First-principles data

Ag3AuSe2 (R32, #155), (10-10) slab, 4.2 Å thick layer by DFT-PBEsol → calculated band gap 1.29 eV; vs experiment: bulk Ag3AuSe2 (I4132): band gap = 0.9 eV (powder, diffuse reflectance)
Sr3GeO5 (I4/mcm, #140), Sn_Ge, on 1 of 4 sublattice sites by r²SCAN+D3(BJ)-ATM → substitution energy 2.29 eV
ScMn4P2 (P42/mnm, #136), (100) slab, 13.5 Å thick layer by DFT-r2SCAN (remark: doubtful) → surface energy 2.58 J/m²
Lu3In3Te2Se4 (P1, #1) by DFT-HSE06 → density 6.499 g/cm³, mean distance to the nearest neighbour 2.907 Å, lattice constant a 7.137 Å, lattice constant b 7.157 Å, lattice constant c 8.758 Å, mean distance from Se to its 3 nearest neighbours 2.811 Å
ordered GaP0.625As0.375 (P3m1, #156) by DD-PBE0 → calculated widest gap near the Fermi level 1.533 eV, calculated gap between filled and empty levels 1.533 eV
V3Rh5 (Amm2, #38) by DFT-PBEsol → bulk modulus 269 GPa
KV2Br6 (P-31m, #162) by DFT-PBEsol → density of states within about 0.4 eV of the Fermi level 0.688 states/eV per atom, spin polarisation near the Fermi level 100 %, largest spin moment on one atom 2.179 μB
Cu2In2S3Te (C2) by r²SCAN+SOC → calculated widest gap near the Fermi level 0.323 eV, calculated gap between filled and empty levels 0.323 eV
Pd2Ag5 (C2/c, #15), (001) slab, 11.0 Å thick layer by v2-sregTM (remark: doubtful) → density of states within about 0.2 eV of the Fermi level 0.312 states/eV per atom
CrCo2Ga (P4/mmm, #123), V_Co×, 32-atom simulation cell, with respect to the elemental phases by DFT-PBEsol → formation energy 1.81 eV
BaMg (P4/mmm, #123) by rMS-RPBEl → volume 42.9 Å³ per atom
Y2Pd3AuZn10 (Cm) by DFT-PBEsol (remark: doubtful: the cell and its end members may not have kept one structure) → energy of mixing from YAu2Zn5 and YPd2Zn5 in the Immm structure -0.394 meV/atom